First-principles data

Y6MoO12 [R-3], +3% axial strain along [11-20] at fixed cross-section
functional: PET-MAD-S 1.6 (machine-learned potential)
energy relative to the unstrained cell: 7.950 meV/atom
uniaxial stress, positive in tension: 6.065 GPa

BaSiN2 [I-42d], biaxial ε∥ = +1.6%, (110) plane
functional: r2SCAN meta-GGA
volume: 15 Å³/atom
observed: unstrained BaSiN2 (Cmce): volume 15.09 Å³/atom (150 K, diffraction)

TiRhBi [F-43m]
functional: PET-OMat-S (machine-learned potential)
remark: without LO-TO splitting
highest zone-center phonon: 200 cm-1

CuGeF6 [P-1], -0.5% biaxial strain in the (001) plane
functional: WC
magnetic moment: 0.1 μB/atom

AgCoZnGa [F-43m]
functional: r2SCAN meta-GGA
formation energy: 0.1 eV/atom

Mg3CaO4 [Pmmm]
functional: TASK
calculated smallest direct gap: 6.669 eV

In2Al2AsP3 [P3m1]
functional: r2SCAN meta-GGA
lowest optical phonon at the zone centre (negative if imaginary): 45.11 cm⁻¹

Sc6AlSn [P4/mmm]
functional: DFT (PBEsol)
remark: without LO-TO splitting
highest zone-center phonon: 239 cm-1

HfTi2Ga3 [P-3m1]
functional: MS-B86bl
density of states within about 0.2 eV of the Fermi level: 0.858 states/eV per atom

BaCu2TiS3Se [P1]
functional: DFT (PBEsol)
volume: 23 Å³/atom

CuGa3As2Te2 [P-4m2], biaxial ε∥ = -0.5%, (110) plane
functional: PET-OMat-S+D3(BJ) (machine-learned potential)
remark: without LO-TO splitting
highest zone-center phonon: 257 cm-1

HfIr7 [Fm-3m]
functional: MACE-MPA-0 (machine-learned potential)
shear modulus (Hill average): 180.3 GPa
Young's modulus (Hill average): 458.1 GPa
elastic constant C11: 519.2 GPa
elastic constant C12: 238.8 GPa
elastic constant C44: 213.4 GPa
Poisson's ratio (Hill average): 0.270

AgHfNbO5 [C2/c]
functional: r2SCAN+D3(BJ)
mean electronic relative permittivity: 3.984
long-wavelength refractive index (mean over directions): 1.996

B11 TiAg [P4/nmm]
functional: r2SCAN+D3(BJ)-ATM
volume: 17 Å³/atom
observed: TiAg (P4/mmm): volume 17.17 Å³/atom (diffraction)

TlSbF6 [R-3]
functional: HSE06 hybrid DFT
calculated band gap: 6.2 eV

In2GaSb3 [P3m1]
functional: PET-OMat-S (machine-learned potential)
volume: 34 Å³/atom

Ga5PAsSb3 [R3m]
functional: r2SCAN meta-GGA
formation energy: -0.3 eV/atom

cubic KBH4 [F-43m]
functional: DSH
calculated smallest direct gap: 10.21 eV

ScIn2N3 [Imm2]
functional: vdW-DF-C09
electron effective mass: 0.26 m_e

TiAg3S4 [P-43m]
functional: r2SCAN meta-GGA
formation energy: -0.6 eV/atom

LuTaO4 [P2/c], with the lattice vectors of GaTaO4
functional: DD-RSH-CAM
calculated band gap: 7.0 eV

MgZn3S4 [P-4m2], on the lattice of CdZn3S4
functional: GW (G₀W₀@r2SCAN)
calculated band gap: 3.8 eV
observed: Zn0.75Mg0.25S (alloy, P63mc): band gap 3.95 eV (film, 300 K, optical transmission)

In2Sb2S3Se3 [R3m], biaxial ε∥ = +1%, (0001) plane
functional: TASK
calculated band gap: 1.5 eV

ordered In1.5Ga0.5Se3 [R3]
functional: DFT (PBEsol)
density of states within about 0.2 eV of the Fermi level: 0.134 states/eV per atom

RbBrF [I4/mmm]
functional: AM05
formation energy: -2.0 eV/atom

InGa3Al2N6 [P-4m2]
functional: HLE16
remark: doubtful
hole mass (harmonic mean over directions): 0.733 m_e

BaHfP2O8 [P-3m1]
functional: r2SCAN+D3(BJ)-ATM
volume: 15 Å³/atom

YInCu2O4 [P-3m1], SL with (m, n) = (1, 1)
functional: DFT (PBEsol)
remark: doubtful
hole mass (harmonic mean over directions): 3.390 m_e

BaSbBiO6 [P312]
functional: HSE06 hybrid DFT
bulk modulus: 87 GPa

Ta2Mo2S7Se [P3m1]
functional: r2SCAN+D3(BJ)
volume: 19 Å³/atom

TiPt5P [P4/mmm]
functional: r2SCAN meta-GGA
formation energy: -0.7 eV/atom

WSi3C4 [Amm2], biaxial ε∥ = -1.5%, (001) plane
functional: DFT-LDA
density of states within about 0.2 eV of the Fermi level: 0.274 states/eV per atom